DFT-PBEsol predicts that hexagonal W₂NbC₃ (P6̄m2) has an atomic volume of 11 Å^3/atom.

DFT-PBEsol predicts that BN (F-43m) (+3% biaxial strain in the (110) plane) has an atomic volume of 6 Å^3/atom. Experiment gives unstrained BN (F-43m) a volume of 5.91 Å³/atom (diffraction).

DFT (LDA) gives tetragonal Zr₂Ni (I4/mcm) an atomic volume of 17 Å^3/atom. Measurements on Zr2Ni (I4/mcm) find a volume of 18.47 Å³/atom (diffraction).

EAM (force field) predicts that Ag (Fm-3m) (-3% biaxial strain in the (001) plane) has an atomic volume of 17 Å^3/atom. Experimentally, unstrained Ag (Fm-3m) has a volume of 16.87 Å³/atom (diffraction).

DFT-r2SCAN predicts that MoAu (Pm-3m) has an atomic volume of 17 Å^3/atom.

DFT (LDA) gives tetragonal RhCuAl₂ (P4/mmm) an atomic volume of 13 Å^3/atom.

DFT (LDA) gives tetragonal ordered Sr₀.₅Ca₀.₅ (P4/mmm) an atomic volume of 43 Å^3/atom.

PBE+D3(BJ) gives rhombohedral ordered Mg₀.₅Zn₀.₅O (R3̄m) (biaxial ε∥ = +4.5%, (0001) plane) an atomic volume of 10 Å^3/atom.

PET-OMAD-S (machine-learned potential) predicts that cubic perovskite CsCaBr3 (Pm-3m) has an atomic volume of 36 Å^3/atom.

DFT-r2SCAN predicts that tetragonal ZrVSi₂ (P4/mmm) has an atomic volume of 17 Å^3/atom.

SevenNet-0 (machine-learned potential) gives trigonal ordered In₀.₅Ga₀.₅P₀.₅As₀.₅ (P3m1) an atomic volume of 25 Å^3/atom.

GFN1-xTB (tight binding) predicts that cubic BAs (F4̄3m) (at 5 GPa) has an atomic volume of 13 Å^3/atom. Measurements on BAs (F-43m) at ambient pressure find a volume of 13.63 Å³/atom (diffraction).